Simulation summary

Formula  Space group  System  experiment  Method  Result
ordered Ga$_{0.5}$Al$_{0.5}$P  R3m, no. 160  -  -  DFT (PBE)  lowest zone-centre optic mode frequency (negative when imaginary) 94.45 cm⁻¹
willemite-II Si$_{3}$N$_{4}$  I-43d, no. 220  -1.5% (110) biaxial strain  unstrained Si3N4 (P63/m): electronic permittivity = 4; unstrained Si3N4 (phase not stated): refractive index = 2.1 (single crystal, 298 K, bulk crystalline)  DFT (PBEsol)  lowest zone-centre optic mode frequency (negative when imaginary) 268.5 cm⁻¹; mean electronic dielectric constant ε$_{∞}$ 4.706; direction-averaged n(0) 2.169
ordered In$_{0.5}$Al$_{0.5}$N  Pmn2$_{1}$, no. 31  1.5 GPa  -  DFT (PBE)  lowest zone-centre optic mode frequency (negative when imaginary) 99.63 cm⁻¹
CaCu$_{2}$SnSe$_{4}$  I-4, no. 82  -  -  MACE-MPA-0 (machine-learned potential)  lowest zone-centre optic mode frequency (negative when imaginary) 49.07 cm⁻¹
CrMnSe$_{2}$  P4/mmm, no. 123  -  -  SevenNet-l3i5 (machine-learned potential)  lowest zone-centre optic mode frequency (negative when imaginary) 62.58 cm⁻¹
ordered ZnSe$_{0.5}$Te$_{0.5}$  R3m, no. 160  uniaxial [0001] strain of +2%, laterally clamped  -  CHGNet 0.3.0 (machine-learned potential)  lowest zone-centre optic mode frequency (negative when imaginary) 37.77 cm⁻¹
3R-MoS$_{2}$  -  1 GPa  -  PBE+D3(BJ)  lowest zone-centre optic mode frequency (negative when imaginary) 288.9 cm⁻¹
ordered Sn$_{0.5}$Si$_{1.5}$Ge$_{3}$Pb  P31m, no. 157  -  -  DFT (r2SCAN)  lowest zone-centre optic mode frequency (negative when imaginary) 45.51 cm⁻¹
ordered AlP$_{0.5}$As$_{0.5}$  Pmn2$_{1}$, no. 31  -  -  MACE-MPA-0 (machine-learned potential)  lowest zone-centre optic mode frequency (negative when imaginary) 96.05 cm⁻¹
CuAu-ordered In$_{0.5}$Ga$_{0.5}$Sb  P-4m2, no. 115  -  -  DFT (PBE)  lowest zone-centre optic mode frequency (negative when imaginary) 43.47 cm⁻¹
tetragonal KNbO$_{3}$  -  -  KNbO3 (Amm2): electronic permittivity = 4.69, refractive index = 2.23, size of the birefringence = 0.1478 (single crystal)  PBE+D3(BJ)  lowest zone-centre optic mode frequency (negative when imaginary) -122.5 cm⁻¹; mean electronic dielectric constant ε$_{∞}$ 5.574; direction-averaged n(0) 2.361; optical birefringence (extraordinary minus ordinary) -0.261
NbPt$_{3}$  Pm-3m, no. 221  -  -  MACE-MPA-0 (machine-learned potential)  lowest zone-centre optic mode frequency (negative when imaginary) 87.18 cm⁻¹
Al$_{5}$InSb$_{6}$  P31m, no. 157  -  -  DFT (PBEsol)  lowest zone-centre optic mode frequency (negative when imaginary) 40.56 cm⁻¹
AgCd$_{2}$FeTe$_{4}$  Cm, no. 8  -  -  SevenNet-l3i5 (machine-learned potential)  lowest zone-centre optic mode frequency (negative when imaginary) 17.91 cm⁻¹
CdZnTe2  R3m  -  -  PET-MAD-S 1.6 (machine-learned potential)  lowest zone-centre optic mode frequency (negative when imaginary) 37.55 cm⁻¹
NbP  P-6m2  -  -  DFT (PBEsol)  lowest zone-centre optic mode frequency (negative when imaginary) 341.7 cm⁻¹